Compound & Symmetry & measured & Method & Result \\
\hline
CsScO2 & Pbca & - & hybrid DFT (HSE06) & calculated smallest direct gap 5.50 eV; calculated band gap with SOC 5.50 eV \\
Zn2AuGaTe4 & I-42m & - & hybrid DFT (HSE06) & calculated smallest direct gap 1.24 eV \\
luzonite-type InGa3As4 & - & In0.25Ga0.75As (alloy, F-43m): band gap = 1.18 eV (film, strained on GaAs, optical measurement) & hybrid DFT (HSE06) & calculated smallest direct gap 0.92 eV \\
LiAlTi2N4 & P2/m & - & DFT (r2SCAN) & calculated smallest direct gap 0.14 eV \\
PdSiSe & Pca21 & - & hybrid DFT (HSE06) & calculated smallest direct gap 0.93 eV \\
Be2SeS & Pmn2_1 & - & hybrid DFT (HSE06) & calculated smallest direct gap 3.48 eV \\
Be5Ge2N6 & P21212 & - & hybrid DFT (HSE06) & calculated smallest direct gap 4.47 eV; volumetric mass density 4.30 g/cm³; energy above the convex hull of competing phases 45 meV atom⁻¹ \\
La2Pd2O5 & P4_2/m & - & DFT (r2SCAN) & calculated smallest direct gap 1.60 eV \\
CaHg3Ti4O12 & Im-3 & - & hybrid DFT (HSE06) & calculated smallest direct gap 3.08 eV \\
Ca2MgS3 & P-3m1 & - & hybrid DFT (HSE06) & calculated smallest direct gap 4.43 eV; volumetric mass density 2.62 g/cm³; energy above the convex hull of competing phases 27 meV atom⁻¹ \\
KHI2 & Pmmn & - & r²SCANh & calculated smallest direct gap 4.75 eV; calculated band gap with SOC 4.54 eV; volumetric mass density 2.92 g/cm³; energy above the convex hull of competing phases 29 meV atom⁻¹ \\
Si3H4 & P2_1/m & - & hybrid DFT (HSE06) & calculated smallest direct gap 3.17 eV \\
Rb4Hf4Ge3O16 & Pba2 & - & r²SCANh & calculated smallest direct gap 4.92 eV; volumetric mass density 4.62 g/cm³; energy above the convex hull of competing phases 31 meV atom⁻¹ \\
Hg4ZnBr10 & R-3m & - & hybrid DFT (HSE06) & calculated smallest direct gap 2.76 eV \\
Tl3GeTe3 & R-3 & - & hybrid DFT (HSE06) & calculated smallest direct gap 1.37 eV \\
FrPbAt3 & R-3c & - & hybrid DFT (HSE06) & calculated smallest direct gap 1.69 eV \\
Cd2SbAs & P2_1/c & - & hybrid DFT (HSE06) & calculated smallest direct gap 0.48 eV \\
Be3Si3O6N2 & R3 & - & hybrid DFT (HSE06) & calculated smallest direct gap 6.87 eV \\
vanadium antimonate & I4_1/amd & - & hybrid DFT (HSE06) & calculated smallest direct gap 2.33 eV; calculated band gap with SOC 2.30 eV \\
La2Be3SiB4O14 & P1 & - & DFT (r2SCAN) & calculated smallest direct gap 4.02 eV \\
RaLaGaTiO6 & R3 & - & r²SCANh & calculated smallest direct gap 4.35 eV; calculated band gap with SOC 4.06 eV; volumetric mass density 7.70 g/cm³; energy above the convex hull of competing phases 73 meV atom⁻¹ \\
Cu2In2Se3S & C2 & CuInSe1.5S0.5 (alloy, I-42d): band gap = 1.1 eV (film, 295 K, optical transmission) & hybrid DFT (HSE06) & calculated smallest direct gap 0.88 eV \\
LuMo5ReSe2S6 & P1 & - & hybrid DFT (HSE06) & calculated smallest direct gap 1.79 eV \\
zinc tin nitride & P-4m2 & - & hybrid DFT (HSE06) & calculated smallest direct gap 1.17 eV; calculated band gap with SOC 1.17 eV; volumetric mass density 6.56 g/cm³; energy above the convex hull of competing phases 40 meV atom⁻¹ \\